dibarium stannate (Ba2SnO4) (Pbam, No. 55) by r²SCAN => lattice constant a 6.467 Å, length of lattice vector b 10.58 Å, unit-cell parameter c 3.449 Å, D_calc 6.438 g/cm³, ⟨dNN⟩ 2.251 Å, mean Ba–neighbor distance (7 nearest neighbors) 2.734 Å; vs measured: Ba2SnO4 (I4/mmm): density 6.4 g/cm³ (nanostructure, experimental, nanocrystalline powder, hydrostatic in toluene)
NiK4Sb2S8 (P-1, No. 2), keeping the K4NiP2S8 lattice by HSE => ⟨dNN⟩ 2.500 Å, Sb-site bond length averaged over the 4 nearest neighbours 2.326 Å
Cd5SeTe4 (R3m, No. 160), -3% biaxial strain parallel to (0001) by GGA-PBEsol => calculated electronic band gap 0.24 eV; vs measured: unstrained Cd5SeTe4 (alloy, F-43m): band gap 1.43 eV (photoluminescence)
GeSi7 (Pmm2), +3% uniaxial strain along [001] by PBEsol on HSE06 bands with spin–orbit coupling (remark: doubtful) => directionally averaged electron mobility at room temperature 698.1 cm²/(V s), electron mobility along the stress direction at room temperature 1041 cm²/(V s), μn (⊥ stress, avg., 300 K) 526.5 cm²/(V s), isotropically averaged hole mobility (T = 300 K) 1850 cm²/(V s), μh along the stress axis at room temperature 1791 cm²/(V s), mean transverse hole mobility μh (⊥ loading axis, T = 300 K) 1880 cm²/(V s)
PtSeSO8 (Cm), +1.6% biaxial strain in the (010) plane by r2SCAN+D3(BJ) => lowest optical phonon frequency at Γ (imaginary shown as negative) 77.64 cm^-1
KSr2Ca3 (P4/mmm) by MS-PBEl (remark: doubtful: it includes the strain energy of another functional's geometry) => formation energy 0.10 eV/atom
InV2HfC (P4/mmm, No. 123) by HSE => cell volume per atom 14.8 Å3/atom
ZnCdMg2Te4 (Cm, No. 8), under uniaxial strain of +1.5% in the [010] direction, other dimensions fixed by r²SCAN => static εr 9.0
CuPd2Mg (P4/mmm, No. 123) by PET-OMAD-S (machine-learned potential) (remark: doubtful: it relaxed to a cell whose proportions differ from the given one's by over 8%; without LO-TO splitting) => highest-frequency Γ mode without LO–TO splitting 296 cm^-1
V3O4 (I4/mmm, No. 139), keeping the Ti3O4 lattice by r²SCAN (remark: doubtful: the cells may be in different spin or electronic states, so their differences needn't come from the stated change) => total magnetic moment per atom 0.97 μB/atom
Cs3Li3P2 (R-3m) by MACE-MPA-0 (machine-learned potential) => second-order elastic constant C44 10.18 GPa, Poisson's ratio νH in the Hill approximation 0.342, isotropic aggregate VP 2.892 km/s, polycrystalline transverse sound velocity 1.419 km/s, Debye temperature from elastic constants 148.8 K
Pt8B3C (P422, No. 89), keeping the Fe8B3C lattice by GGA-PBEsol => DOS within ~0.4 eV of EF 0.347 states/eV per atom
AlPtF6 (C2/m, No. 12) by DFT-LDA (remark: doubtful: it includes the strain energy of another functional's geometry) => formation energy -2.40 eV/atom
Zr2MgC (R3m, No. 160) by GGA-PBEsol (remark: without LO-TO splitting) => highest-frequency Γ mode without LO–TO splitting 586 cm^-1
NiSnF6 (R-3), at 2.5 GPa by PBEsol+U => calculated electronic band gap 3.15 eV
Al2SrBa2AsP3 (Cm, No. 8) by HSE (remark: doubtful) => directional harmonic mean hole mass ⟨1/mh*⟩⁻¹ 0.410 m0